First-principles data

ordered In0.8Ga0.2N (space group I-4), +1.2% (001) biaxial strain / HSE12 / computed Eg^dir: 1.155 eV / E_strain: 2.190 meV per atom / avg. in-plane stress (+ = tension): 2.000 GPa [experiment: In0.8Ga0.2N (alloy, P63mc): band gap 0.98 eV (film, 10 K, photoluminescence)]
Ca3MgGe4O12 (space group Pm) / DFT-HSE06 / computed bandgap energy: 4.1 eV
CrFe5Ni (space group R3m) / DFT-r2SCAN (remark: doubtful) / enthalpy of formation: 0.2 eV atom⁻¹
AuVTe2 (space group R-3m), at a pressure of 15 GPa / DFT-PBEsol / cell volume per atom: 20 Å3/atom